First-principles data

We ran DFT (PBE) on the (001) surface of WMo2 in Fmmm (20.0 Å film) and found that its density of states within about 0.2 eV of the Fermi level is 0.715 states/eV per atom.
When W2MoSi6(001) surface in C222 (19.8 Å film) is calculated with r²SCAN+D3(BJ), the work function is 4.14 eV.
We ran HSE06 hybrid DFT on an As atom occupying a Si lattice site (site 5 of 9) in ordered Ge0.25Si0.75 in P3m1 (1 in 27) and found that its computed widest gap near the Fermi level is 0.702 eV, its computed gap between filled and empty levels is 0.000 eV and its largest spin moment on one atom is 0.031 μB.
When a two-dimensional structure of SnSi2C3 in Imm2 (1 layer) is calculated with DFT-LDA, the density of states within about 0.2 eV of the Fermi level is 0.195 states/eV per atom.
When AuIn2(100) surface in P4/nmm (3.5 Å film) is calculated with DFT (PBEsol), the density of states within about 0.2 eV of the Fermi level is 0.396 states/eV per atom.
We ran GFN1-xTB (tight binding) on the neutral vacancy (site 1 of 2) in dhcp Pd (36-atom cell, from the pure elements) and found that its formation energy is 0.86 eV.
When B2 MgAu is calculated with DFT (PBE), the density of states within about 0.4 eV of the Fermi level is 0.287 states/eV per atom.
We ran WC on a two-dimensional structure of BiSbSeTe2 (remark: doubtful) and found that its ionization potential is 5.28 eV.
When P substituting for Se (site 4 of 7) in Sn4SSe7 in Pm (1 in 14) is calculated with r²SCAN+rVV10 (remark: doubtful: it includes the strain energy of another functional's geometry), the substitution energy is 2.10 eV.
We ran HSEsol on Al4P2AsSb(11-20) surface in R3m (10.0 Å film) and found that its computed smallest direct gap is 1.320 eV.
When a C atom occupying a P lattice site (next to 1 Al and 3 B) in Al3B2P5 in Cm (1 in 15) is calculated with DFT (PBE), the lattice constant a is 6.125 Å, the lattice constant b is 18.39 Å, the lattice constant c is 3.493 Å, the mean distance from the doped site to its 4 nearest neighbours is 1.805 Å and the change in volume per atom is -3.888 %.
When GaBSb2(11-20) surface in R3m (4.1 Å film) is calculated with DFT (PBE), the surface energy is 0.34 J/m².
We ran SCAN on ordered Sn0.5Si0.5O2 in I4_1/amd and found that its computed widest gap near the Fermi level is 2.508 eV and its computed gap between filled and empty levels is 2.508 eV.
When hexagonal CsMgCl3 in P63/mmc is calculated with HSE06@PBE, the computed widest gap near the Fermi level is 6.481 eV and the computed gap between filled and empty levels is 6.481 eV. Experimentally, it has a band gap of 8.5 eV.
When SnGe2 in P3m1 is calculated with DFT (PBE), the density of states within about 0.4 eV of the Fermi level is 0.084 states/eV per atom.
We ran DFT (PBE) on YTaO4 in P2_1/c and found that its formation energy is -3.23 eV per atom. When YTaO4 (M' monoclinic, P2/c) is measured, the formation enthalpy is -2067 kJ/mol (powder, 298 K, oxide melt solution calorimetry with literature oxide enthalpies).
We ran DFT (PBEsol) on CoPtSi2(010) surface in Pmc2_1 (17.7 Å film) and found that its surface energy is 2.34 J/m².
When CsCl-type ZrOs(110) surface (11.6 Å film) is calculated with r2SCAN meta-GGA, the work function is 4.39 eV.
We ran PET-OMAD-S (machine-learned potential) on the (110) surface of rock-salt MgS in Fm-3m (5.5 Å film) and found that its surface energy is 1.10 J/m².
When neutral antisite Ga on the P sublattice (next to 2 Al, 1 Ga and 1 In) in In2Ga2AlP5 in Cm (30-atom cell) is calculated with DFT (PBEsol), the mean outward shift of the defect site's first shell of neighbours is 0.069 Å and the largest shift of a host atom is 0.141 Å.
We ran r2SCAN meta-GGA on a Cs atom occupying a Ba lattice site in BaFe2PAs in I4mm (1 in 5) and found that its lattice constant a is 3.834 Å, its lattice constant c is 12.91 Å, its mean distance from the doped site to its 22 nearest neighbours is 3.695 Å and its change in volume per atom is 2.073 %.
We ran DFT (PBE) on SrCaIr2O6 in Amm2 and found that its density is 8.344 g/cm³, its mean distance to the nearest neighbour is 2.107 Å, its lattice constant a is 7.433 Å, its lattice constant b is 3.243 Å, its lattice constant c is 10.04 Å and its mean distance from Ca to its 8 nearest neighbours is 2.483 Å.
We ran DFT (PBE) on LaIr3Ge2 in P6/mmm and found that its density of states within about 0.4 eV of the Fermi level is 0.333 states/eV per atom.
When S substituting for F in CaCuF4 in I4/mcm (1 in 16) is calculated with LDA+U (remark: doubtful), the net spin moment of the cell is 1 μB and the largest spin moment on one atom is 0.824 μB.
We ran PET-OMat-S (machine-learned potential) on HfTiW2O8 in P1 and found that its shear modulus (Hill average) is 95.94 GPa, its Young's modulus (Hill average) is 249.4 GPa, its highest zone-centre vibration of the computed cell is 753.4 cm⁻¹, its energy of mixing from HfWO4 and TiWO4 in the Pc structure is 4.327 meV/atom, its Poisson's ratio (Hill average) is 0.300 and its longitudinal speed of sound in a polycrystal is 6.148 km/s.
When a sheet of CeTe3 in Cmcm (1 layer) is calculated with PBE+D3(BJ), the formation energy is -0.90 eV per atom.
When Pb substituting for Ag in SrAgAs in P63/mmc (1 in 8) is calculated with DFT (PBEsol), the substitution energy is 1.55 eV.
When the (010) surface of Hg2ZnTe3 in Imm2 (20.6 Å film) is calculated with HSE06 hybrid DFT, the computed smallest direct gap is 1.024 eV.
We ran DFT (PBEsol) on LiMgF3 in Cmcm and found that its computed band gap is 7.20 eV.
We ran r2SCAN meta-GGA on a neutral O monovacancy (site 2 of 2) in HInO2 in Pmn2_1 (32-atom cell) and found that its mean outward shift of the defect site's first shell of neighbours is 0.043 Å and its largest shift of a host atom is 0.136 Å.
When NbSSe in P6_3mc is calculated with PBE+D3(BJ), the formation energy is -1.02 eV per atom.
When a neutral B interstitial defect in Hf3ZrCN3 in Pmm2 (32-atom cell) is calculated with DFT (PBEsol), the largest shift of a host atom is 1.485 Å.